Simulation summary

When Ni3Cr [P4/mmm, tetragonal] is calculated with r²SCAN, the lattice parameter along the a axis is 2.424 Å and the c-axis lattice parameter is 7.180 Å.

We ran r²SCAN+rVV10 on the I_Te defect (site 6 of 7) in VMo3SeTe7 [P3m1, trigonal] (1-in-21 replacement) and found that its lattice parameter along the a axis is 3.540 Å, its c-axis lattice parameter is 27.96 Å, its mean distance between the dopant and its 3 nearest neighbours is 2.735 Å and its relative change in volume per atom is 0.847 %.

When InAu5Ge [P4/mmm, tetragonal] is calculated with r²SCAN, the lattice parameter along the a axis is 4.375 Å and the c-axis lattice parameter is 6.877 Å.

We ran r²SCAN on the Cr_Ge defect in scheelite-type HfGeO4 (1-in-4 replacement) and found that its lattice parameter along the a axis is 4.859 Å, its c-axis lattice parameter is 10.50 Å, its mean distance between the dopant and its 4 nearest neighbours is 1.793 Å and its relative change in volume per atom is 0.007 %.

We ran PBEsol on Mn substituting for Fe (14-fold site) in Fe3GaAl2 [P4/mmm] (1 in 12) and found that its lattice parameter along the a axis is 2.860 Å, its c-axis lattice parameter is 8.533 Å, its mean distance between the dopant and its 14 nearest neighbours is 2.661 Å and its relative change in volume per atom is 0.734 %.

We ran r²SCAN on W substituting for Sc in ScZr2Fe [Pnma] (25% W) and found that its lattice parameter along the a axis is 6.204 Å, its cell length b is 8.931 Å, its c-axis lattice parameter is 5.649 Å, its mean distance between the dopant and its 2 nearest neighbours is 2.360 Å and its relative change in volume per atom is -2.699 %.

We ran r²SCAN on Sb substituting for Se in stannite Cu2ZnGeSe4 [I-42m] (1 in 16) and found that its lattice parameter along the a axis is 5.590 Å, its c-axis lattice parameter is 11.30 Å, its mean distance between the dopant and its 4 nearest neighbours is 2.542 Å and its relative change in volume per atom is 1.353 %.

When HfGe2BiO8 [I-4m2, tetragonal] is calculated with r²SCAN, the lattice parameter along the a axis is 6.825 Å, the c-axis lattice parameter is 6.378 Å, the mass per unit volume is 7.385 g/cm^3, the average nearest-neighbor distance ⟨dNN⟩ is 1.823 Å and the shortest interatomic distance d_min is 1.748 Å.

When Cu substituting for Ag (next to 2 Ag, 6 Al, 2 Mo and 2 Nb) in NbMoAg2Al4 [Pmm2] (1 in 8) is calculated with r²SCAN, the lattice parameter along the a axis is 3.859 Å, the cell length b is 3.930 Å, the c-axis lattice parameter is 8.421 Å, the mean distance between the dopant and its 12 nearest neighbours is 2.774 Å and the relative change in volume per atom is -1.071 %.

We ran r²SCAN+rVV10 on Mo substituting for Sn in α-SnO [P4/nmm] (1 in 16) and found that its lattice parameter along the a axis is 3.799 Å, its c-axis lattice parameter is 4.667 Å, its mean distance between the dopant and its 4 nearest neighbours is 2.086 Å and its relative change in volume per atom is -1.622 %.

When SbVO4 [I41md] is calculated with r²SCAN, the lattice parameter along the a axis is 6.515 Å and the c-axis lattice parameter is 6.212 Å.

When PdIr2Zr [P4/mmm, tetragonal] is calculated with r²SCAN, the lattice parameter along the a axis is 3.994 Å and the c-axis lattice parameter is 3.913 Å.

We ran r²SCAN+D3(BJ) on the Sn_Te defect in InSiTe3 [P-31m, trigonal] (1-in-18 replacement) and found that its lattice parameter along the a axis is 7.083 Å, its c-axis lattice parameter is 7.165 Å, its mean dopant–nearest-neighbour distance is 2.686 Å and its relative change in volume per atom is -1.140 %.

We ran PBEsol on the In_Co defect in CsCl-type CoSi [Pm-3m, cubic] (3.12% In doping) and found that its lattice parameter along the a axis is 2.773 Å, its mean distance between the dopant and its 8 nearest neighbours is 2.583 Å and its relative change in volume per atom is 2.171 %.

As measured, SnHgCu2S4 (I-42m) has a = 5.575 Å (tetragonal). We ran r²SCAN on SnHgCu2S4 [I-42m, tetragonal] and found that its lattice parameter along the a axis is 5.588 Å and its c-axis lattice parameter is 10.93 Å.

When the Zr_Ta defect in Al2Mo4WTa [R-3m, rhombohedral] (1-in-4 replacement) is calculated with r²SCAN, the lattice parameter along the a axis is 4.465 Å, the c-axis lattice parameter is 21.90 Å, the mean distance between the dopant and its 8 nearest neighbours is 2.799 Å and the relative change in volume per atom is 0.617 %.

In experiments on Nb4N5 (I4/m), a = 6.873, c = 4.298 Å (diffraction). We ran r²SCAN on Nb4N5 [I4/m, tetragonal] and found that its lattice parameter along the a axis is 6.878 Å, its c-axis lattice parameter is 4.282 Å, its mass per unit volume is 7.241 g/cm^3, its average nearest-neighbor distance ⟨dNN⟩ is 2.111 Å and its shortest interatomic distance d_min is 2.080 Å.

We ran r²SCAN on the Ga_Al defect in AlHg2CuSe4 [I-4, tetragonal] (1-in-4 replacement) and found that its lattice parameter along the a axis is 5.922 Å, its c-axis lattice parameter is 11.53 Å, its mean distance between the dopant and its 4 nearest neighbours is 2.432 Å and its relative change in volume per atom is 0.170 %.

Experiment gives NpPt3 (P63/mmc) a = 5.806 Å (TiNi3 type). We ran PBEsol on NpPt3 [P63/mmc] and found that its lattice parameter along the a axis is 5.781 Å and its c-axis lattice parameter is 9.498 Å.

When the Nb_Zr defect in InTiZr2 [P4/mmm, tetragonal] (1-in-16 replacement) is calculated with r²SCAN, the lattice parameter along the a axis is 4.365 Å, the c-axis lattice parameter is 4.346 Å, the mean distance between the dopant and its 12 nearest neighbours is 3.045 Å and the relative change in volume per atom is -0.828 %.

When NiMo2 [I4/mcm, tetragonal] is calculated with r²SCAN, the lattice parameter along the a axis is 5.922 Å, the c-axis lattice parameter is 4.781 Å, the mass per unit volume is 9.927 g/cm^3, the average nearest-neighbor distance ⟨dNN⟩ is 2.485 Å and the shortest interatomic distance d_min is 2.391 Å.

When the Ge_C defect (site 2 of 2) in Zr5C4N [C2/m, monoclinic] (1-in-12 replacement) is calculated with r²SCAN, the lattice parameter along the a axis is 5.812 Å, the cell length b is 3.355 Å, the c-axis lattice parameter is 13.80 Å, the mean distance between the dopant and its 6 nearest neighbours is 2.536 Å and the relative change in volume per atom is 3.335 %.

When the Ir_Zn defect in cubic ZnO2 (1-in-8 replacement) is calculated with r²SCAN, the lattice parameter along the a axis is 4.887 Å, the mean distance between the dopant and its 6 nearest neighbours is 2.002 Å and the relative change in volume per atom is 0.862 %.

In the lab, SnMgYb (P-62m) shows a = 7.645, c = 4.696 Å (powder X-ray diffraction). When SnMgYb [P-62m, hexagonal] is calculated with r²SCAN, the lattice parameter along the a axis is 7.571 Å, the c-axis lattice parameter is 4.677 Å, the mass per unit volume is 6.781 g/cm^3, the average nearest-neighbor distance ⟨dNN⟩ is 3.029 Å and the shortest interatomic distance d_min is 2.915 Å.

We ran r²SCAN on the Mo_W defect in WBa2O5 [Pnma, orthorhombic] (1-in-4 replacement) and found that its lattice parameter along the a axis is 7.421 Å, its cell length b is 5.743 Å, its c-axis lattice parameter is 11.51 Å, its mean distance between the dopant and its 6 nearest neighbours is 1.949 Å and its relative change in volume per atom is -0.091 %.

When IrCs2OCl5 [Cmcm, orthorhombic] is calculated with r²SCAN, the lattice parameter along the a axis is 7.160 Å, the cell length b is 16.68 Å and the c-axis lattice parameter is 8.680 Å.

We ran r²SCAN on the Cr_Al defect in Al2MgO4 [I41/amd, tetragonal] (1-in-8 replacement) and found that its lattice parameter along the a axis is 5.738 Å, its c-axis lattice parameter is 8.110 Å, its mean distance between the dopant and its 6 nearest neighbours is 1.991 Å and its relative change in volume per atom is 1.299 %.

We ran r²SCAN on the N_P defect (site 1 of 2) in Ga7P2As3Sb2 [R3m, rhombohedral] (25% N doping) and found that its lattice parameter along the a axis is 4.034 Å, its c-axis lattice parameter is 68.95 Å, its mean distance between the dopant and its 4 nearest neighbours is 2.271 Å and its relative change in volume per atom is -2.575 %.

When the H_O defect (site 1 of 3) in θ-Al2O3 [C2/m, monoclinic] (8.33% H doping) is calculated with HSE06, the lattice parameter along the a axis is 11.71 Å, the cell length b is 2.909 Å, the c-axis lattice parameter is 5.808 Å, the mean distance between the dopant and its 3 nearest neighbours is 1.860 Å and the relative change in volume per atom is 1.522 %.

We ran r²SCAN on CsO2Cl [Cmcm, orthorhombic] and found that its lattice parameter along the a axis is 6.569 Å, its cell length b is 6.618 Å, its c-axis lattice parameter is 8.466 Å, its mass per unit volume is 3.616 g/cm^3, its average nearest-neighbor distance ⟨dNN⟩ is 1.960 Å and its shortest interatomic distance d_min is 1.572 Å.

We ran r²SCAN on Pt substituting for Ni (site 2 of 2) in RuNi4Si10 [C2/m] (1 in 12) and found that its lattice parameter along the a axis is 6.649 Å, its cell length b is 3.844 Å, its c-axis lattice parameter is 16.05 Å, its mean distance between the dopant and its 8 nearest neighbours is 2.474 Å and its relative change in volume per atom is 1.559 %.

We ran r²SCAN on Re substituting for Au in NbAu2 [P6/mmm] (16.7% Re) and found that its lattice parameter along the a axis is 4.616 Å, its c-axis lattice parameter is 2.779 Å, its mean distance between the dopant and its 11 nearest neighbours is 2.860 Å and its relative change in volume per atom is -0.633 %.